DFT results

CoPd3 [#123], -2% biaxial strain parallel to (001) by DFT (LDA) → density of states within about 0.2 eV of the Fermi level 0.989 states/eV per atom, mean Fermi velocity 3.770 10⁵ m/s, spin polarisation near the Fermi level -41.91 %, largest spin moment on one atom 1.880 μB, energy relative to the unstrained cell 8.863 meV/atom, mean in-plane stress, positive in tension -5.891 GPa [lab value: unstrained CoPd3 (alloy, Fm-3m): ordered moment 2 μB (for Co, neutron diffuse scattering)]
TaTi3Ge2 [#107] by DFT-PBEsol → elastic constant C33 318.2 GPa, elastic constant C44 73.83 GPa, Poisson's ratio (Hill average) 0.319, longitudinal speed of sound in a polycrystal 5.436 km/s, transverse speed of sound in a polycrystal 2.802 km/s, elastic Debye temperature 372.3 K
IrCu2Al [#10] by PET-OMAD-S (machine-learned potential) → volume 13 Å³ per atom
Sc4SbTe4 [#12], -3% strain applied along the [001] axis by DFT-PBEsol → density of states within about 0.2 eV of the Fermi level 0.319 states/eV per atom, energy relative to the unstrained cell 4.777 meV/atom, uniaxial stress, positive in tension -1.927 GPa